DFT results

formula & space group & system & observed & functional & remark & result \\
\hline
ScYAl2O6 & R32 & at 1.5 GPa & - & PET-MAD-S 1.6 (machine-learned potential) & - & cell volume per atom 10 Å3/atom \\
tetragonal LaYAl$_2$O$_6$ & I$\bar{4}$2m, no. 121 & -4.5% uniaxial strain along [001] & - & PBEsol & - & m$_e$* 0.62 m₀ \\
monoclinic SnGe$_4$Si & C2, no. 5 & +3.6% shear strain between [100] and [010] & - & PBEsol & - & strain energy E$_s$ 5.555 meV atom⁻¹; shear stress component 2.304 GPa \\
LiZn3 & P63/mmc & - & - & rSCAN & - & density of states within about 0.2 eV of the Fermi energy 0.232 states/eV per atom \\
PbSrTi2O6 & P4mm & on the lattice of BaSrTi2O6 & - & PBE & doubtful & direction-averaged hole mass m$_h$ (harmonic mean) 1.596 m₀ \\
zinc-blende GaAs & F-43m & - & volume 22.59 Å³/atom (diffraction) & optB88-vdW & - & cell volume per atom 24 Å3/atom \\
trigonal ordered AlAs$_{0.5}$Sb$_{0.5}$ & P3m1, no. 156 & -2% biaxial strain in the (0001) plane & - & B3PW91 & - & calculated smallest direct gap 1.488 eV \\
rock-salt ZnO & - & - & ZnO (P63mc): hole mass 0.59 m_e (overall value) & PBE+D3 & doubtful & direction-averaged hole mass m$_h$ (harmonic mean) 0.762 m₀ \\
tetragonal WO$_2$ & P4$_2$/mnm, no. 136 & on the lattice of HfO2 & - & r2SCAN & - & density of states within about 0.2 eV of the Fermi energy 0.827 states/eV per atom \\
Sn2GeSi & Pmm2 & -0.5% uniaxial strain along [001] & - & MACE-MPA-0 (machine-learned potential) & - & strain energy E$_s$ 0.072 meV atom⁻¹; σ (uniaxial, tension positive) -0.170 GPa \\
monoclinic Sc$_2$In$_2$AlN$_5$ & Cm, no. 8 & - & - & PBEsol & without LO-TO splitting & highest-frequency Γ mode without LO–TO splitting 629 cm^-1 \\
tetragonal LuFeC$_4$ & I4/mmm, no. 139 & - & - & PBE & - & cell volume per atom 9 Å3/atom \\
trigonal Ba$_3$Si$_6$N$_4$O$_9$ & P3, no. 143 & -3% biaxial strain in the (0001) plane & - & PBEsol & - & m$_e$* 0.45 m₀ \\
monoclinic In$_2$Ga$_2$SbAs$_3$ & Pm, no. 6 & - & - & PBEsol & doubtful & arithmetic mean of the Voigt and Reuss shear moduli 29.36 GPa; polycrystalline Young's modulus (Hill) 75.13 GPa; VRH Poisson's ratio 0.280; H$_V$ (empirical estimate) 4.433 GPa; isotropic aggregate V$_P$ 4.160 km/s; polycrystalline transverse sound velocity 2.301 km/s \\
NbMoSe2Te2 & P-6m2 & - & - & PBEsol & - & density of states within about 0.2 eV of the Fermi energy 0.816 states/eV per atom \\
rhombohedral ScIn$_2$AlO$_6$ & R3, no. 146 & +1.2% biaxial strain in the (0001) plane & - & PBEsol & - & calculated smallest direct gap 2.848 eV \\
tetragonal GeCuPF & P4/mmm, no. 123 & on the lattice of SnCuPF & - & PBEsol & - & density of states within about 0.2 eV of the Fermi energy 0.209 states/eV per atom; Fermi velocity averaged over the Fermi surface 9.911 10⁵ m/s; arithmetic mean of the Voigt and Reuss shear moduli 31.82 GPa; polycrystalline Young's modulus (Hill) 76.41 GPa; c$_{11}$ 59.21 GPa; c$_{12}$ 2.63 GPa \\
hexagonal La$_2$AgCuSi$_2$ & P$\bar{6}$m2, no. 187 & +0.8% uniaxial strain along [0001] & - & PBEsol & - & cell volume per atom 22 Å3/atom \\
trigonal Ga$_2$CO & P3m1, no. 156 & - & - & SevenNet-l3i5 (machine-learned potential) & - & bulk modulus K 134 GPa \\
trigonal CSi$_3$ & P3m1, no. 156 & +1% biaxial strain in the (0001) plane, other dimensions held & - & GFN1-xTB (tight binding) & - & density of states within about 0.2 eV of the Fermi energy 0.118 states/eV per atom; strain energy E$_s$ 2.379 meV atom⁻¹; half-trace of the in-plane stress tensor (compression negative) 2.419 GPa \\
T′-phase La$_2$CuO$_4$ & - & +1.2% uniaxial strain along [110] & - & PBEsol & doubtful & average transverse strain -0.292 % \\
rhombohedral Ni$_3$Pb$_2$S$_2$ & R$\bar{3}$m, no. 166 & +3% biaxial strain in the (0001) plane & - & HSE06 & - & calculated bandgap 0.0 eV \\
trigonal ordered Ge$_{0.75}$Sn$_{0.25}$ & P3m1, no. 156 & - & - & GFN1-xTB (tight binding) & - & lowest optical phonon frequency at Γ (imaginary shown as negative) 38.24 cm^-1 \\
orthorhombic LuYNi$_2$In & Amm2, no. 38 & +3% biaxial strain in the (100) plane & - & PBEsol & - & lattice parameter a 3.477 Å; length of lattice vector b 3.937 Å; unit cell dimension c 14.39 Å; volumetric mass density 8.361 g/cc; avg. NN distance r$_{NN}$ 2.641 Å; minimum first-shell coordination distance d$_{min}$ of Lu 2.746 Å \\